Calculated properties

According to DFT (PBEsol), Al3N2P (Imm2) has a Hill-averaged shear modulus GH of 79.11 GPa, a Young's modulus (Voigt–Reuss–Hill average) of 201.0 GPa, a Poisson's ratio (Hill) of 0.270, a Vickers hardness predicted by an empirical model of 11.95 GPa, a longitudinal sound velocity vl (polycrystalline) of 9.207 km/s and a polycrystalline shear wave velocity of 5.168 km/s.
At the PET-OMAD-S (machine-learned potential) level, BaMg2Sb2 (No. 164) shows a Hill-averaged shear modulus GH of 23.49 GPa, a Young's modulus (Voigt–Reuss–Hill average) of 58.18 GPa, a C11 of 68.53 GPa, a C12 of 21.26 GPa, a C13 of 23.08 GPa and a C33 of 61.92 GPa.
According to DFT (PBE), rock salt SrS has a Hill-averaged shear modulus GH of 32.38 GPa, a Young's modulus (Voigt–Reuss–Hill average) of 79.50 GPa, a C11 of 107.9 GPa, a C12 of 19.04 GPa and a C44 of 26.16 GPa.
According to GFN1-xTB (tight binding), SnGeSi4 (No. 119) has a Hill-averaged shear modulus GH of 32.19 GPa, a Young's modulus (Voigt–Reuss–Hill average) of 84.96 GPa, a C11 of 129.0 GPa, a C12 of 44.54 GPa, a C13 of 63.04 GPa and a C33 of 107.5 GPa.
Measurements on KBr (Fm-3m) at ambient pressure find a C12 of 5.8 GPa (adiabatic). Measurements on KBr (NaCl structure, Fm-3m) at ambient pressure find a C44 of 5.07 GPa (single crystal, 298 K, adiabatic, ultrasonic). Measurements on KBr (cubic, Fm-3m) at ambient pressure find a Young's modulus of 26.9 GPa (single crystal). Measurements on KBr (rock-salt, Fm-3m) at ambient pressure find a C11 of 34.9 GPa. Measurements on KBr (rocksalt, Fm-3m) at ambient pressure find a shear modulus of 7.2 GPa. According to DFT (PBEsol), rock-salt KBr (Fm-3m) (at 3 GPa) has a Hill-averaged shear modulus GH of 10.17 GPa, a Young's modulus (Voigt–Reuss–Hill average) of 27.35 GPa, a C11 of 72.15 GPa, a C12 of 7.91 GPa and a C44 of 3.48 GPa.
According to PET-OMAD-S (machine-learned potential), Sr4H4Br3Cl (I4mm) has a Hill-averaged shear modulus GH of 21.49 GPa, a Young's modulus (Voigt–Reuss–Hill average) of 54.04 GPa, a maximum phonon frequency at Γ (simulation cell) of 948.7 cm-1, an excess enthalpy over a mechanical mixture of P4/nmm SrHCl and P4/nmm SrHBr of 4.967 meV/atom, a Poisson's ratio (Hill) of 0.258 and a longitudinal sound velocity vl (polycrystalline) of 3.920 km/s.
Experiment gives GaP (F-43m) a shear modulus of 56.5 GPa, a Young's modulus of 142 GPa, a C11 of 142 GPa (cubic, single crystal, 298 K), a C12 of 63 GPa (293 K), a C44 of 71.6 GPa (293 K) and a Poisson's ratio of 0.305 (298 K). According to DFT (PBEsol), GaP has a Hill-averaged shear modulus GH of 53.20 GPa, a Young's modulus (Voigt–Reuss–Hill average) of 132.1 GPa, a C11 of 134.8 GPa, a C12 of 60.43 GPa, a C44 of 67.65 GPa and a Poisson's ratio (Hill) of 0.242.
At the DFT (PBEsol) level, Na2PtH4 (I4/mmm) shows a Hill-averaged shear modulus GH of 13.33 GPa, a Young's modulus (Voigt–Reuss–Hill average) of 34.00 GPa, a C11 of 51.71 GPa, a C12 of 10.52 GPa and a C13 of 13.36 GPa.
In experiments on KTaO3 (Pm-3m) at ambient pressure, the shear modulus is 124 GPa, the Young's modulus is 316 GPa, the C44 is 107.1 GPa and the Poisson's ratio is 0.27. In experiments on KTaO3 (cubic perovskite, Pm-3m) at ambient pressure, the C12 is 102.7 GPa (single crystal, Brillouin scattering). In experiments on KTaO3 (cubic, Pm-3m) at ambient pressure, the C11 is 431 GPa (single crystal, 298 K). According to PET-OMAD-S (machine-learned potential), KTaO3 (Pm-3m) (at 6 GPa) has a Hill-averaged shear modulus GH of 127.6 GPa, a Young's modulus (Voigt–Reuss–Hill average) of 320.4 GPa, a C11 of 485.2 GPa, a C12 of 84.83 GPa, a C44 of 93.63 GPa and a Poisson's ratio (Hill) of 0.255.
Measurements on GaAs (F-43m) find a shear modulus of 47 GPa (polycrystal, 298 K), a Young's modulus of 116 GPa, a C11 of 118.8 GPa (single crystal, 300 K), a C12 of 53.72 GPa (zincblende, single crystal, 298 K, adiabatic) and a C44 of 59.4 GPa (at room temperature, on a single crystal). According to DFT (PBEsol), zinc-blende GaAs (F-43m) has a Hill-averaged shear modulus GH of 42.95 GPa, a Young's modulus (Voigt–Reuss–Hill average) of 106.9 GPa, a C11 of 109.7 GPa, a C12 of 49.84 GPa and a C44 of 54.72 GPa.
According to DFT (PBEsol), Mg3ZnS4 (P-43m) has a Hill-averaged shear modulus GH of 20.96 GPa, a Young's modulus (Voigt–Reuss–Hill average) of 56.60 GPa, a maximum phonon frequency at Γ (simulation cell) of 341.7 cm-1, an excess enthalpy over a mechanical mixture of F-43m ZnS and F-43m MgS of 11.06 meV/atom, a Poisson's ratio (Hill) of 0.350 and a longitudinal sound velocity vl (polycrystalline) of 5.970 km/s.
According to DFT (PBEsol), Ru2GeSi (No. 123) has a Hill-averaged shear modulus GH of 103.1 GPa, a Young's modulus (Voigt–Reuss–Hill average) of 272.7 GPa, a C11 of 485.7 GPa, a C12 of 141.7 GPa, a C13 of 147.2 GPa and a C33 of 465.5 GPa.